DFT results

| Compound | Space group | Case | Functional | Remark | Result | observed |
|---|---|---|---|---|---|---|
| GeSe$_2$ (germanium(IV) selenide) | C2/m | Bi on the Se site, substitution level 1/24 | r2SCAN+D3(BJ) | - | energy of substitution 1.7 eV | - |
| C40 chromium disilicide | - | Cu on the Cr site, substitution level 1/9 | TASK | - | computed HOMO-LUMO energy gap ΔE$_{HL}$ 0.000 eV | - |
| YSc5InN7 | R3m | Mn substituting for Sc (site 2 of 5), 1 in 15 | HSE06 | doubtful: it includes the strain energy of another functional's geometry | energy of substitution 4.2 eV | - |
| Y4Sc3InN8 | Imm2 | Hf substituting for Y (site 4 of 4), 1 in 8 | HSE06 | doubtful | energy of substitution -0.3 eV | - |
| Cd2Hg3Se2TeS2 | Pm | - | AM05 | doubtful: it includes the strain energy of another functional's geometry | excess enthalpy over a mechanical mixture of R3m Cd$_2$Hg$_3$Se$_2$Te$_3$ and R3m Cd$_2$Hg$_3$Se$_2$S$_3$ 15.99 meV/atom | - |
| Sr6TeSe2I6 | C2/m | - | HSE06+D3 | - | computed electronic band gap 3.8 eV | - |
| Ga$_5$NP$_3$As | R3m | (11$\bar{2}$0) face, 7.5 Å thick layer | LDA | doubtful: it includes the strain energy of another functional's geometry | surface energy σ 0.7 J m-2 | - |
| FeRhCoGa | F$\bar{4}$3m | (110) face, 6.2 Å thick layer | PBEsol | - | electronic DOS in a window of about ±0.2 eV centered on the Fermi energy 0.732 states/eV per atom; spin polarization near E$_F$ -41.79 %; maximum atom-resolved spin moment 3.023 μB | - |
| Ta4Ru | I4/m | (110) surface, 5.1 Å film | MGGAC | - | electronic DOS in a window of about ±0.2 eV centered on the Fermi energy 1.510 states/eV per atom | - |
| InGaO$_3$ | P6$_1$ | - | MACE-MPA-0 (machine-learned potential) | - | volume 17 Å3/atom | InGaO3 (P63/mmc): volume 11.42 Å³/atom (diffraction) |
| LiTaCoGa | F$\bar{4}$3m | (110) face, 4.1 Å thick layer | PBEsol+DMFT | - | largest persistent d-electron local moment in the paramagnet 0.277 μB; largest instantaneous d-shell moment m$_{inst}$ 1.454 μB; ratio of the quasiparticle effective mass to the band mass 1.170 | - |
| ZnMnAsO | P4/nmm | - | r2SCAN+rVV10 | doubtful | electronic DOS in a window of about ±0.4 eV centered on the Fermi energy 0.326 states/eV per atom | - |
| RbGaP | C2/m | (010) face, 5.9 Å thick layer | rMS-RPBEl | - | electron affinity (EA) 2.0 eV | - |
| HfZrGa2 | C2 | neutral Ga vacancy (next to 2 Ga, 2 Hf and 5 Zr), 32-atom cell, from the pure elements | HSE06 | doubtful: it includes the strain energy of another functional's geometry | ΔE$_f$ 3.2 eV | - |
| Ni2AgCuAl6 | P3m1 | (11-20) surface, 8.2 Å film | vdW-DF-cx | doubtful: it includes the strain energy of another functional's geometry | surface energy σ 1.5 J m-2 | - |
| Sn$_3$Si$_4$Ge$_7$ | R3 | Sb on the Ge site (site 2 of 3), substitution level 1/14 | vdW-DF3-opt2 | - | computed largest gap near E$_F$ 0.260 eV; computed HOMO-LUMO energy gap ΔE$_{HL}$ 0.000 eV | - |
| CuZnRhO$_4$ | Imma | Au on the Zn site, substitution level 1/4 | MACE-MPA-0 (machine-learned potential) | - | energy of substitution 3.5 eV | - |
| MnFeNi$_6$ | P4/mmm | - | MEAM (force field) | - | Voigt–Reuss–Hill shear modulus 82.13 GPa; E$_{VRH}$ 213.9 GPa; elastic constant C$_{11}$ 259.6 GPa; elastic constant C$_{12}$ 140.5 GPa; elastic constant C$_{13}$ 140.6 GPa; elastic constant C$_{33}$ 261.2 GPa | - |
| Ir2PdZn4 | I4/mmm | Pt substituting for Pd, 1 in 4 | r2SCAN | - | electronic DOS in a window of about ±0.4 eV centered on the Fermi energy 0.222 states/eV per atom | - |
| RuCo$_2$NiPtAl$_5$ | Amm2 | - | PET-OMat-S (machine-learned potential) | - | bulk modulus B 175 GPa | - |
| CsUCuS$_3$ | Cmcm | As on the S site (6-fold site), substitution level 1/18 | PBEsol | - | energy of substitution 1.7 eV | - |
| Mg5Pt6Al | Immm | - | SevenNet-0 (machine-learned potential) | - | bulk modulus B 129 GPa | - |
| Zn$_2$WCu$_{12}$ | C2/m | - | PET-OMat-S (machine-learned potential) | - | volume 13 Å3/atom | - |
| CaLaCo$_4$As$_4$ | P4/mmm | (101) face, 3.7 Å thick layer | HSE06 | - | electronic DOS in a window of about ±0.2 eV centered on the Fermi energy 0.207 states/eV per atom; spin polarization near E$_F$ 4.49 %; maximum atom-resolved spin moment 1.732 μB | - |
| Cr23C6-type Fe$_{23}$B$_6$ | - | - | PBEsol | - | spin polarization near E$_F$ -4.59 %; maximum atom-resolved spin moment 2.489 μB | - |
| Hf$_3$SiC | Cmcm | (110) face, 13.0 Å thick layer | r2SCAN+SOC | - | vacuum work function 3.6 eV | - |
| BaMoO$_3$ | P6$_3$/mmc | Sb on the Mo site, substitution level 1/8 | BEEF-vdW | - | electronic DOS in a window of about ±0.4 eV centered on the Fermi energy 0.420 states/eV per atom | - |
| GaAl$_5$P$_6$ | P$\bar{4}$m2 | neutral Ga-on-Al antisite (site 3 of 3), 48-atom supercell | PBEsol | - | computed largest gap near E$_F$ 1.433 eV; computed HOMO-LUMO energy gap ΔE$_{HL}$ 1.433 eV | - |
| Pb$_4$CdSTe$_4$ | C2/m | neutral Te vacancy defect (next to 3 Cd and 3 Pb), 30-atom cell, chemical potentials of the pure elements | HSE06 | doubtful: it includes the strain energy of another functional's geometry | ΔE$_f$ 2.1 eV | - |
| Mg$_2$Mo$_3$O$_8$ | P6$_3$mc | - | r2SCAN+rVV10 | doubtful: it includes the strain energy of another functional's geometry | formation energy -2.4 eV/atom | - |
| La$_6$As$_2$P$_3$Se | P$\bar{1}$ | neutral As-on-P antisite (site 2 of 2), 36-atom supercell | HSE12 | - | electronic DOS in a window of about ±0.4 eV centered on the Fermi energy 0.175 states/eV per atom | - |
| MoAl | P4/nmm | - | SOGGA | - | volume 15 Å3/atom | - |